DFT results

Task: estimate the DFT-r2SCAN result for Ru₆LuP₄ (P6̄m2).
Answer: formation energy from the elements -0.80 eV atom⁻¹

Q: What does DFT-PBEsol give for sudburyite (PdSb) (P63/mmc)?
A: The formation energy from the elements is -0.46 eV atom⁻¹.

Task: estimate the DFT-r2SCAN result for SrSiO₃ (R3̄m).
Answer: formation energy from the elements -3.06 eV atom⁻¹
As measured, SrSiO3 (C2/c) has a formation enthalpy of -1633.9 kJ/mol (298 K).

Q: What does DFT-HSE06 give for AlSr₃N₃ (P6₃/m)?
A: The formation energy from the elements is -0.79 eV atom⁻¹.

Task: estimate the r2SCAN+rVV10 result for HgZn3Se4 (P-43m).
Answer: formation energy from the elements -0.66 eV atom⁻¹

Task: estimate the DFT-HSE06 result for K₂GeTe₄ (P2₁/c).
Answer: formation energy from the elements -0.64 eV atom⁻¹

Q: What does DFT-r2SCAN give for MgTi3Ni4 (R-3m)?
A: The formation energy from the elements is -0.33 eV atom⁻¹.

Task: estimate the DFT-HSE06 result for GaInSeS₂ (Cmc2₁).
Answer: formation energy from the elements -0.72 eV atom⁻¹

Task: estimate the HSE06+D3 result for anti-PbCl2-type Rb₂S.
Answer: formation energy from the elements -1.23 eV atom⁻¹
Experiment gives Rb2S (Fm-3m) a formation enthalpy of -362 kJ/mol (298 K, thermochemical tables).

Task: estimate the r2SCAN+rVV10 result for SnHgAg₂Te₄ (I4̄).
Answer: formation energy from the elements -0.14 eV atom⁻¹

Q: What does r2SCAN+rVV10 give for Cs₂SiS₃ (C2/m)?
A: The formation energy from the elements is -1.35 eV atom⁻¹.

Task: estimate the DFT-HSE06 result for AsPO₅ (P2₁2₁2₁).
Answer: formation energy from the elements -1.66 eV atom⁻¹